Within r2SCAN+rVV10, Li2PtI6 (R-3) is found to have an electron mass (in the ab plane) of 1.4 m_e and an electron mass (along c) of 1.5 m_e.
TiV5Mn4 (P4/mmm) was studied in r2SCAN, where its electrons per atom (filled shells, Ti 3d) equals 3.0, its band centre from the Fermi level (filled shells, Ti 3d) equals -1.33 eV, its electrons per atom (filled shells, V 3d) equals 3.9, its band centre from the Fermi level (filled shells, V 3d) equals -1.77 eV, its electrons per atom (filled shells, Mn 3d) equals 5.8 and its band centre from the Fermi level (filled shells, Mn 3d) equals -2.41 eV.
Experiment gives Tm2O3 (Ia-3) a mean speed of sound of 3.03 km/s (polycrystal, 96% dense). Experiment gives Tm2O3 (Mn2O3 type, Ia-3) a longitudinal speed of sound of 5.008 km/s (polycrystal, 293 K, 96% dense, resonance), a transverse speed of sound of 2.715 km/s (polycrystal, 293 K, 96% dense, resonance) and a Debye temperature of 365.6 K (polycrystal, 293 K, from elastic constants, 96% dense). B-type Tm2O3 was studied in r2SCAN, where its bulk over shear modulus equals 2.18, its longitudinal sound speed equals 5.29 km/s, its transverse sound speed equals 2.82 km/s, its mean sound speed equals 3.15 km/s, its Debye temperature equals 400 K and its minimum lattice thermal conductivity equals 1.1 W/(m K).
Au4In (C2/m) was studied in r2SCAN, where its volume equals 18.2 Å³/atom.
D019 Mg3Al was studied in r2SCAN (remark: metallic, and in good metals electrons carry most of the heat), where its bulk over shear modulus equals 2.53, its longitudinal sound speed equals 6.06 km/s, its transverse sound speed equals 3.08 km/s, its mean sound speed equals 3.45 km/s, its Debye temperature equals 375 K and its minimum lattice thermal conductivity equals 0.90 W/(m K).
Cr4RhIr (F-43m) was studied in r2SCAN, where its states at the Fermi level per eV per atom of its element (Cr 3d) equals 0.54, its states at the Fermi level per eV per atom of its element (Rh 4d) equals 0.41 and its states at the Fermi level per eV per atom of its element (Ir 5d) equals 0.44.
TaRu5 (P-62m) was studied in r2SCAN, where its states at Fermi level with spin-orbit coupling equals 1.09 per eV per atom and its cohesive energy with spin-orbit coupling equals 6.45 eV/atom.
Sc5Ni6Al (Immm) was studied in r2SCAN, where its electrons per atom (filled shells, Sc 3d) equals 2.0, its band centre from the Fermi level (filled shells, Sc 3d) equals -2.29 eV, its electrons per atom (filled shells, Ni 3d) equals 8.9, its band centre from the Fermi level (filled shells, Ni 3d) equals -2.13 eV, its electrons per atom (filled shells, Al 3p) equals 2.7 and its band centre from the Fermi level (filled shells, Al 3p) equals -3.32 eV.